Computed values

hexagonal Ge$_{3}$Hf$_{5}$ (P6$_{3}$/mcm) (-1.5% biaxial strain in the (10-10) plane, other dimensions held) was studied in PET-OMat-S (machine-learned potential), where its strain energy per atom equals 8.007 meV per atom and its mean in-plane stress σ$_{∥}$ (positive = tensile) equals -4.596 GPa. Within SevenNet-l3i5 (machine-learned potential), orthorhombic C$_{3}$Hf$_{2}$Zr (Cmmm) is found to have a formation enthalpy of -0.95 eV/atom. delafossite CoO$_{2}$Pd (R-3m) (-4.5% uniaxial strain along [1-100], other dimensions held) was studied in CHGNet 0.3.0 (machine-learned potential), where its strain energy per atom equals 16.03 meV per atom and its applied uniaxial stress (σ > 0 for tension) equals -10.99 GPa. Na6PBi (P-6m2) (+2.25% biaxial strain in the (0001) plane) was studied in GGA-PBEsol, where its out-of-plane strain normal to (0001) equals -0.400 %. Within GGA-PBEsol, TaNbV3Mn (R3m) is found to have a N(E) within ~0.2 eV of E$_{F}$ of 0.494 states/eV per atom. monoclinic SiSe$_{2}$ (silicon diselenide) (C2) was studied in PET-OMAD-S (machine-learned potential), where its volume per atom equals 30.5 A^3/atom. In experiments on SiSe2 (Ibam), the volume is 28.28 Å³/atom (diffraction). Within MACE-MPA-0 (machine-learned potential), trigonal C$_{2}$N$_{4}$Nb$_{3}$Ti$_{3}$ (P3m1) is found to have a bulk modulus B$_{0}$ of 278 GPa. monoclinic Ni$_{2}$PdPtSi$_{4}$ (Pm) (+1% biaxial strain in the (010) plane) was studied in DFT-LDA, where its volume per atom equals 13.2 A^3/atom.